First-principles data

tetragonal Cu2BeO2 in I4_1/acd was studied in DD-r2SCANH with spin-orbit coupling, where its computed VBM–CBM gap equals 3.4 eV.

orthorhombic HgP2 in Pna2_1 was studied in r2SCAN, where its magnetic moment equals 0.0 μB/atom.

Within DD-r2SCANH with spin-orbit coupling, CaHgTi2O6 in I-42m is found to have a computed VBM–CBM gap of 3.0 eV.

monoclinic Ba3Al8SnTe16 in C2 was studied in HSE06, where its computed VBM–CBM gap equals 2.4 eV.

(NO)(PF6) in Pc was studied in the Bethe-Salpeter equation for an X-ray absorption spectrum (on r2SCAN's bands), where its σ_abs at the first O K-edge XAS peak (BSE) equals 10.19 Mb.

Within r2SCAN+U, tetragonal Sr3CaMn2O8 in P4mm is found to have a site magnetic moment (max.) of 2.53 μB, a spontaneous magnetization of 0.00 T and an energy of the lowest non-ferromagnetic order relative to the ferromagnetic state of -59 meV per magnetic atom.

Within r2SCAN, monoclinic Lu2ScAlO6 in P2_1/c is found to have a compression modulus of 202 GPa.

rhombohedral ordered Sn0.5Ge0.5Te in R3m (temperature: 300, bands: hse06, carriers: electrons, doping: 19) was studied in phonons at Γ and the response to a field (r2SCAN+rVV10), where its static dielectric constant used in AMSET equals 157.7 and its effective polar optical phonon energy equals 17 meV.

tetragonal V3B4 in P-4m2 was studied in r2SCAN, where its minimum over directions of the r2SCAN phonon-limited resistivity ρ at 300 K equals 9.31 micro-ohm cm, its r2SCAN electrical resistivity anisotropy ratio (max/min) equals 1.12, its ρ_ph(77 K) from Ziman's formula with r2SCAN equals 0.33 micro-ohm cm, its temperature coefficient of the phonon-limited resistivity at 300 K equals 0.504 % per K, its r2SCAN Drude scattering time τ at 300 K equals 26.3 fs and its r2SCAN plasma frequency equals 4.30 eV.

orthorhombic ZrTaB4 in Immm was studied in r2SCAN, where its magnetic moment equals 0.0 μB/atom.

monoclinic Na3Li2Cu3Ti4O12 in C2/m was studied in r2SCAN+U, where its static dielectric constant ε_0 equals 21.

Within r2SCAN+rVV10, rhombohedral InGeS in R-3m is found to have a crystallographic density D_x of 4.84 g cm⁻³, a formation energy with respect to competing phases of 22 meV atom⁻¹ and a cohesive energy of the solid of 3.72 eV per atom.

tetragonal Ag2ZnGeTe4 in I-4 (temperature: 300, bands: hse06, carriers: electrons, doping: 19) was studied in perturbation theory (r2SCAN), where its high-frequency dielectric constant used as input to AMSET equals 11.8.

In the lab, GeSe (orthorhombic layered, Pnma) shows an ionisation energy of 5.12 eV ((100) face, UPS). Within r2SCAN+D4, the (100) surface plane of orthorhombic GeSe in Cmc2_1 is found to have an ionization energy of 4.9 eV.

Al2CO in Pna21 was studied in r2SCAN, where its average volume per atom equals 11 Å^3/atom.

AgCuSb2Se4 in P-1 was studied in HSE06, where its computed min. direct gap equals 1.28 eV.

Within Boltzmann equation in PET-MAD, on a structure that the potential relaxed and DFT didn't, monoclinic CsGaTe2 in C2/c (temperature: 300) is found to have an average κ_L at 300 K (MLIP, BTE) of 0.41 W/m-K, a lattice contribution to the thermal conductivity at 300 K, maximum over all directions (Boltzmann transport, machine-learnt potential) of 0.50 W/m-K, a MLIP-BTE phonon thermal conductivity at 300 K, minimised over all directions of 0.23 W/m-K, a lattice thermal conductivity anisotropy ratio κ_max/κ_min at 300 K (BTE, machine-learned potential) of 2.16, a MLIP-BTE average κ_lat at 300 K with no isotope scattering of 0.41 W/m-K and a mean relative phonon linewidth at 300 K (BTE, machine-learning potential) of 3.42 %.

In the lab, BiOI (P4/nmm) shows a band gap of 1.71 eV (powder, optical absorption edge). Within HSE06, tetragonal BiOI is found to have a computed VBM–CBM gap of 2.3 eV.

hexagonal TiV2AlC2 in P6_3/mmc was studied in phonons alone in r2SCAN, at 300 K, where its r2SCAN electron mean free path at 300 K equals 10.9 nm.

Within r2SCAN, orthorhombic LiTi3N4 in Cmmm (spin-orbit: if heavy) is found to have a 300 K resistivity of 8-nm-wide square nanowires from r2SCAN, corrected for spin-orbit interaction where applicable of 33.1 micro-ohm cm.

rhombohedral ZnSi2Te in R3m was studied in r2SCAN+rVV10, where its compression modulus equals 70 GPa.

Within r2SCAN, orthorhombic NdLuSc2O6 in Ibca (remark: 4f levels left out) is found to have a computed min. direct gap of 4.19 eV.

Within r2SCAN+rVV10, triclinic InSn7As2 in P1 is found to have a shear elastic modulus of 8 GPa and an elastic modulus (E) of 21 GPa.

Within r2SCAN+U, rhombohedral AlMoO3 in R3m is found to have a site magnetic moment (max.) of 1.77 μB, a spontaneous magnetization of 0.00 T and an energy of the lowest non-ferromagnetic order relative to the ferromagnetic state of -97 meV per magnetic atom.

rhombohedral CrKr2F10 in R-3m was studied in r2SCANh, where its computed VBM–CBM gap equals 1.9 eV.

TiNb5SnTe in Pmm2 was studied in r2SCAN+rVV10, where its average volume per atom equals 18 Å^3/atom.

Within r2SCAN+rVV10, the (120) surface of KMoSbO5 in P21/c is found to have an ionization energy of 6.1 eV.

rhombohedral KAg3Sn4Si6As12 in R3m (temperature: 300, bands: hse06, carriers: holes, doping: 19) was studied in AMSET without the carriers' screening of phonons (r2SCAN's bands fitted to HSE06's, with spin-orbit coupling), where its Seebeck coefficient calculated with AMSET at 300 K and a hole concentration of 10¹⁹ cm⁻³ equals 342 μV/K, its AMSET-calculated p-type power factor maximized over carrier concentration at 300 K equals 21.8 μW/(cm K²), its maximum p-type power factor along the best axis at 300 K from AMSET equals 42.9 μW/(cm K²), its ratio of the maximum p-type power factor along the best axis to the worst-axis power factor at the same carrier concentration (AMSET, 300 K) equals 3.8 and its maximum p-type thermoelectric figure of merit at 300 K (assumed κ_L) equals 0.51.

trigonal AgMnSe2 in P3m1 was studied in r2SCAN, where its formation energy from the elements equals -0.5 eV per atom.

tetragonal KZn2Bi2 in I4/mmm was studied in r2SCAN+rVV10, where its computed VBM–CBM gap equals 0.0 eV.

Within r2SCAN, the (211) surface plane of tetragonal ScMn2Co4Ga in P4/mmm is found to have a surface energy γ of 1.8 J m-2.

Within r2SCAN+DMFT at 600 K with U = 6 eV and no U on the anions, Ni11GaGe6O24 in P-3m1 (u: 6.0, double counting: following, bands: r2scan, kelvin: 600, wavelength: 5000) is found to have a paramagnetic gap from the DMFT optics calculation of 0.0 eV, a DMFT reflectance at 5000 nm of 67 %, an absorption coefficient at a wavelength of 5000 nm from dynamical mean-field theory of 13.4 per μm, a ratio of DMFT to DFT optical spectral weight up to 0.5 eV of 15 %, an α_sol (flat metal surface, DMFT) of 85 % and a visible light transmittance of a 10 nm metal film (DMFT) of 92 %.